Formula & Symmetry & Case & Theory & Remark & Result & experiment \\
\hline
Si$_{7}$C & P$\bar{4}$3m & neutral silicon-on-carbon antisite ($\mathrm{Si_{C}}$), 32-atom cell & GFN1-xTB (tight binding) & - & density of states within about 0.4 eV of the Fermi level 0.127 states/eV per atom & - \\
MoAg (010) surface & P2$_{1}$/m & 6.1 Å film & PBE & - & work function 4.50 eV & - \\
HfWN$_{2}$ (11$\bar{2}$0) surface & P$\bar{6}$m2 & 4.4 Å film & PBE & - & mean distance to the nearest neighbour 2.103 Å; distance between the film's outermost nuclei 2.980 Å; shortest distance between two atoms 2.031 Å & - \\
hexagonal close-packed Ru (10$\bar{1}$0) surface & - & 9.4 Å film & PBE & - & surface energy 3.02 J/m² & - \\
B32 NaTl (001) surface & - & 7.5 Å film & AM05 & doubtful & density of states within about 0.2 eV of the Fermi level 0.580 states/eV per atom & - \\
Ge$_{3}$Si$_{2}$C (100) surface & Imm2 & 5.4 Å film & PBE+D3 & - & work function 4.93 eV & - \\
4H-Ge & P63/mmc & (10-10) surface, 13.9 Å film, hydrogen-capped & PET-MAD-S 1.6+D3(BJ) (machine-learned potential) & - & surface energy relative to the bulk and H2 molecules 0.489 J/m² & - \\
NaAgF2 & P4/mmm & - & PBE+D3(BJ) & doubtful: it includes the strain energy of another functional's geometry & energy of mixing from AgF and NaF in the Fm-3m structure 27.85 meV/atom & - \\
ordered In$_{0.75}$Ga$_{0.25}$Te$_{0.25}$Se$_{0.75}$ & P3m1 & gallium-site silicon ($\mathrm{Si_{Ga}}$), 1 in 4 & HSEsol & doubtful: the step to a band edge, which was taken from another method's bands, may not hold here & calculated gap between filled and empty levels 0.000 eV & - \\
Li$_{4}$PdCdIn$_{2}$ & R3m & cadmium-site gold ($\mathrm{Au_{Cd}}$), 1 in 4 & PBE & - & substitution energy -0.77 eV & - \\
ordered Cd$_{0.5}$Hg$_{0.5}$Te (11$\bar{2}$0) surface & P3m1 & 4.6 Å film & PBE+D3 & - & ionization energy 5.34 eV & - \\
ZnO & F$\bar{4}$3m & - & r2SCAN & - & shear modulus (Hill average) 41.04 GPa; Young's modulus (Hill average) 112.8 GPa; elastic constant C11 176.2 GPa; elastic constant C12 137.0 GPa; elastic constant C44 66.95 GPa; Poisson's ratio (Hill average) 0.375 & ZnO (P63mc): shear modulus = 45.6 GPa (polycrystal, 298 K), Poisson's ratio = 0.345 (isotropic average of measured elastic constants); ZnO (hexagonal, P63mc): Young's modulus = 122 GPa (polycrystal, 293 K) \\
SnSiO4 & I41/amd & neutral O vacancy, 36-atom cell, from the pure elements & LDA & - & formation energy 4.94 eV & - \\
ordered In$_{0.5}$Ga$_{0.5}$P$_{0.5}$As$_{0.5}$ (11$\bar{2}$0) surface & P3m1 & 8.1 Å film & PBE+D4 & - & electron affinity 3.73 eV & - \\
wurtzite InN & P63mc & (11-20) surface, 9.0 Å film & PBE & - & electron affinity 4.95 eV & InN (P63mc): electron affinity = 5.8 eV (approximate value) \\
SnWO4 & I41md & - & PET-OMat-S (machine-learned potential) & - & volume 12.5 Å³ per atom & SnWO4 (Pnna): volume = 13.65 Å³/atom (diffraction) \\
ordered Ga$_{0.5}$Al$_{0.5}$Sb & P$\bar{4}$m2 & antimony-site bismuth ($\mathrm{Bi_{Sb}}$), 1 in 16 & PBEsol & - & substitution energy 0.43 eV & - \\
HfWO$_{4}$ & Pc & - & PBE & - & formation energy -2.52 eV per atom & - \\
LaSe & - & (001) film, about 9 Å thick, with Lu for the outermost La & PW91 & - & density of states within about 0.2 eV of the Fermi level 0.450 states/eV per atom & - \\
zinc-blende ZnS (110) surface & F$\bar{4}$3m & 3.8 Å film & PBE & doubtful: it includes the strain energy of another functional's geometry & surface energy 0.32 J/m² & - \\
LiCd (111) surface & Fd$\bar{3}$m & 11.2 Å film & LDA & - & work function 3.22 eV & - \\
1T-HfS2 & P-3m1 & Cl substituting for S, 5.56% Cl & PBE+D3(BJ) & - & lattice constant a 3.594 Å; lattice constant c 5.802 Å; mean distance from the doped site to its 3 nearest neighbours 2.675 Å; change in volume per atom -0.086 % & - \\
Cu2O & Pn-3m & neutral O vacancy, 24-atom cell, Cu-rich & rev-vdW-DF2 & doubtful: it includes the strain energy of another functional's geometry & formation energy 1.16 eV & - \\
ZrSnS4 & Imma & (110) surface, 7.7 Å film & HSE06@PBE & - & calculated smallest direct gap 1.879 eV & - \\
LaZr3Si4 & Pm & Nb substituting for Zr (site 2 of 3), under -0.75% of biaxial strain in the (001) plane (on the ordered crystal's own axes), 16.7% Nb & WC & - & density of states within about 0.4 eV of the Fermi level 0.440 states/eV per atom & - \\
Sc3In2N5 & C2/m & (100) surface, 4.7 Å film & PBEsol & - & work function 3.95 eV & - \\
TiWBSe & P$\bar{6}$m2 & - & PBE+rVV10L & - & density of states within about 0.4 eV of the Fermi level 0.434 states/eV per atom & - \\
GeSiN$_{2}$O & Cc & oxygen-site hydrogen ($\mathrm{H_{O}}$), 1 in 6 & HSE06@PBE & - & calculated widest gap near the Fermi level 2.311 eV; calculated gap between filled and empty levels 1.423 eV; net spin moment of the cell 1 μB; largest spin moment on one atom 0.188 μB & - \\
GaInO$_{3}$ & R$\bar{3}$ & - & r2SCAN & doubtful: it includes the strain energy of another functional's geometry & formation energy -1.96 eV per atom & - \\
CdZnSiO$_{4}$ & Imma & - & PBE+D3 & - & volume 11.0 Å³ per atom & - \\
K$_{4}$ZnP$_{2}$ (11$\bar{2}$0) surface & R$\bar{3}$m & 5.6 Å film & PBE & - & electron affinity 0.42 eV & - \\
TaNbN2 & Cmc21 & Hf substituting for Ta, 1 in 8 & r2SCAN & - & lattice constant a 5.762 Å; lattice constant b 5.903 Å; lattice constant c 5.117 Å; mean distance from the doped site to its 6 nearest neighbours 2.264 Å; change in volume per atom 0.595 % & - \\